Simulation summary

ilmenite-type manganese metagermanate (space group R$\bar{3}$, no. 148), at 20 GPa; WC; maximum site-projected spin moment 4.234 μB; vs measured: MnGeO3 (R-3): ordered moment = 4.6 μB (for Mn, at 4.2 K, by neutron diffraction, on a powder)
B20 ruthenium monosilicide; PBE; calculated direct band gap 0.324 eV; vs measured: band gap = 0.26 eV (electrical transport)
Hf$_2$WMo$_2$C$_5$ (space group R$\bar{3}$m, no. 166), -3% biaxial strain in the (0001) plane; PBE; density of electronic states g(E) within roughly 0.2 eV on either side of the Fermi level 0.466 states/eV per atom
MgGeO2 (space group P4mm), at 1.5 GPa; HSE06@PBE; calculated direct band gap 2.547 eV
In$_2$AgZn (space group Fm$\bar{3}$m, no. 225); PBE; lowest ω$_{opt}$(Γ) (< 0 if imaginary) 63.19 1/cm
potassium wolframate (space group C2/m, no. 12), +1.6% biaxial strain in the (001) plane; PBEsol; unit-cell parameter a 12.52 angstrom; b-axis lattice constant 6.198 angstrom; unit cell dimension c 7.512 angstrom; density ρ 4.160 g/cm³; mean NN distance 2.031 angstrom; minimum first-shell distance around O 1.786 angstrom; vs measured: K2WO4 (C2/m): a = 12.39, b = 6.105, c = 7.56 Å (crystal structure determination, on the paper's own axes); unstrained K2WO4 (monoclinic, C2/m): density = 4.208 g/cm³
Y$_2$Al$_3$B$_3$N$_8$ (space group Pm, no. 6), on the lattice of In2Al3B3N8; LAK; m$_h$* (harmonic average over directions) 1.788 m_0
WCr$_3$O$_8$ (space group Pm, no. 6); PBE; unit-cell parameter a 4.822 angstrom; b-axis lattice constant 2.941 angstrom; unit cell dimension c 9.540 angstrom; density ρ 5.742 g/cm³; mean NN distance 1.904 angstrom; angle between the a and c axes of the conventional cell 90.86 °
AgCuI$_2$ (space group P3m1, no. 156); PBE0+D3(BJ)-ATM; calculated E$_{gap}$ 3.2 eV
YInSc$_2$O$_6$ (space group R32, no. 155), at 4 GPa; PBEsol; unit-cell parameter a 5.526 angstrom; unit cell dimension c 13.52 angstrom; density ρ 5.427 g/cm³; mean NN distance 2.055 angstrom; minimum first-shell distance around Y 2.132 angstrom; longest Y bond length in the first coordination shell 2.132 angstrom
CdPO$_3$ (space group R3, no. 146), +2.4% uniaxial strain along [0001], other dimensions held; PBEsol (remark: doubtful); m$_h$* (harmonic average over directions) 5.519 m_0
Na$_2$MnCoAs$_2$ (space group P$\bar{4}$m2, no. 115); PBEsol (remark: doubtful); V/N 18 Å³ per atom